DFT results

Calculations on Cs₂Pb₂Br₃I₃ (Pmmm, No. 47) with DFT-PBEsol yield a calculated VBM–CBM gap of 1.36 eV. In the lab, Cs2Pb2Br3I3 (alloy, Pnma) shows a band gap of 2.17 eV (film, 295 K, optical absorption). Calculations on α-Si3N4 (P31c) (-1% biaxial strain in the (0001) plane) with DFT-PBE yield an out-of-plane strain ε_⊥ for the (0001) orientation of 0.567 %. With GFN1-xTB (tight binding), we obtain for Pb₄SSe₂Te (Pmm2, No. 25) (remark: doubtful: it relaxed to a cell whose proportions differ from the given one's by over 8%) an average volume per atom of 27.3 Å³/atom. With DFT-PBE, we obtain for ordered Ge₀.₂₅Si₀.₇₅ (P3m1, No. 156) (-1.5% biaxial strain in the (0001) plane) a reciprocal of the direction-averaged inverse hole effective mass of 0.205 mₑ, a strain energy of 6.340 meV atom⁻¹ and an avg. in-plane stress (+ = tension) of -3.247 GPa. With PET-OMAD-S (machine-learned potential), we obtain for Pb₂Sn₂SeSTe₂ (Pm, No. 6) (-1% biaxial strain in the (001) plane) a strain energy of 0.905 meV atom⁻¹ and an avg. in-plane stress (+ = tension) of -0.497 GPa. Calculations on MnCo7 (P4/mmm) (+1.2% biaxial strain in the (001) plane) with DFT-PBEsol yield an out-of-plane strain ε_⊥ for the (001) orientation of -1.306 %. With DFT-r2SCAN, we obtain for Ni4GePt (P-6m2) an E_form of -0.07 eV/atom. Calculations on tetragonal Ruddlesden-Popper Sr₃Hf₂O₇ (I4/mmm, No. 139) with DFT-PBEsol yield an E_form of -3.37 eV/atom.